First-principles data

formula; space group; case; theory; remark; result; experiment
trigonal Ti3VC2Sb2(11-20); P3m1; 6.4 Å thin film; PBEsol; -; work function Φ 4.06 eV; -
monoclinic CaNb11Au4; Cc; distant pair; LDA; -; density of electronic states g(E) within roughly 0.4 eV on either side of the Fermi level 1.024 states/eV per atom; -
tetragonal MgZnO2(100); P4/nmm; 9.0 Å thin film; HISS; -; calculated lowest direct bandgap 3.214 eV; MgZnO2 (alloy, P63mc): band gap = 4.5 eV (film)
monoclinic Cu2GeTe3; Cm; Nb_{Ge} center, site fraction 1/5; r2SCAN; -; ΔE_sub 0.05 eV; -
hexagonal CuIn6Sb2(10-10); P-62m; 13.6 Å thin film; MACE-MPA-0 (machine-learned potential); -; E_surf 0.24 J m-2; -
tetragonal PtAu2Zn; P4mm; Al_{Zn} center, site fraction 1/8; r2SCAN; -; "a-axis lattice constant 2.884 angstrom; c-axis length 7.659 angstrom; mean dopant–neighbour distance over the 12 closest atoms 2.746 angstrom; relative change in volume per atom 0.152 %"; -
cubic YbAl2; Fd-3m; neutral O_{i} center, calculated in a cell of 24 atoms; BEEF-vdW; -; density of electronic states g(E) within roughly 0.4 eV on either side of the Fermi level 0.452 states/eV per atom; -
orthorhombic Cd2SeTe(100); Pmn21; 6.7 Å thin film; r2SCAN; -; ionization potential 5.69 eV; -
monoclinic In2Ga3P2Sb3; Cm; Mg_{In} center (next to 2 P and 2 Sb), site fraction 1/6; HSE06; doubtful: it includes the strain energy of another functional's geometry; ΔE_sub 0.00 eV; -
VCl3; P-31m; -; LDA; -; calculated band gap 0.00 eV; VCl3 (R-3): band gap = 2.08 eV (film, 1 layer, 4.3 K, scanning tunnelling spectroscopy)
tetragonal YSi2; -; Ag_{Y} center, 10% Ag doping; LDA; -; density of electronic states g(E) within roughly 0.4 eV on either side of the Fermi level 0.438 states/eV per atom; -
orthorhombic BaLaNO; Pca21; -; PBEsol; -; CBM effective mass 0.41 m₀; -